| crystal | symmetry | system | method | remark | result | experimental value |
|---|---|---|---|---|---|---|
| HfTiNb2N4 | P2/m | - | PET-MAD-S 1.6 (machine-learned potential) | - | formation energy -1.56 eV per atom | - |
| TiSiC2 | P63mc | (0001) biaxial strain, ε = +3% | HSE06 hybrid DFT | - | calculated Eg (direct) 1.908 eV | - |
| eulytite (Bi4Si3O12) | - | - | PET-MAD-S 1.6 (machine-learned potential) | - | volume 14.4 Å^3/atom | volume 14.32 Å³/atom (diffraction) |
| NbTiGeSi3 | C2 | - | revPBE | doubtful: it includes the strain energy of another functional's geometry | formation energy -0.47 eV per atom | - |
| InMo3 | Fm-3m | - | PET-MAD-S 1.6 (machine-learned potential) | without LO-TO splitting | top zone-centre optical mode 214 1/cm | - |
| Pb2HfNbO6 | I4mm | at 5 gigapascals | MACE-MPA-0 (machine-learned potential) | - | volume 13.9 Å^3/atom | - |
| GaAlS3 | Cm | - | SCAN | - | electron effective mass m* 0.56 m_e | - |
| YSc2In3N6 | P4mm | ordering with P4mm symmetry, 40% of pairs unlike | r2SCAN meta-GGA | - | volume 12.6 Å^3/atom | - |
| In | Pm-3m | at 1 GPa | PET-OMAD-S (machine-learned potential) | - | volume 26.8 Å^3/atom | In (I4/mmm) at ambient pressure: volume 26.14 Å³/atom (diffraction) |
| wurtzite Si0.5Ge0.5 | P63mc | - | DFT (PBEsol) | - | B0 81 GPa | - |
| SnGeSiN4 | Pm | - | DFT (PBEsol) | - | electron effective mass m* 0.28 m_e | - |
| MgSiN2 | R3m | - | GW (G0W0@PBE) | - | calculated Eg 3.13 eV | MgSiN2 (Pna21): band gap 5.6 eV (X-ray emission and absorption) |
| K3RbSeS4 | R3m | - | DFT (PBE) | - | volume 32.5 Å^3/atom | - |
| VSn2PtS8 | - | nanosheet, +0.8% in-plane biaxial strain | PET-OMat-S (machine-learned potential) | - | strain energy 1.230 meV atom⁻¹; mean normal membrane stress (tension positive) 0.646 N/m | - |
| ZrSSe | R3m | - | GFN1-xTB (tight binding) | doubtful: it relaxed to a cell whose proportions differ from the given one's by over 8%; without LO-TO splitting | top zone-centre optical mode 289 1/cm | - |
| Zr2S2TeSe | P3m1 | - | optB88-vdW | - | electronic density of states near the Fermi level (within about 0.4 eV) 0.162 states/eV per atom | - |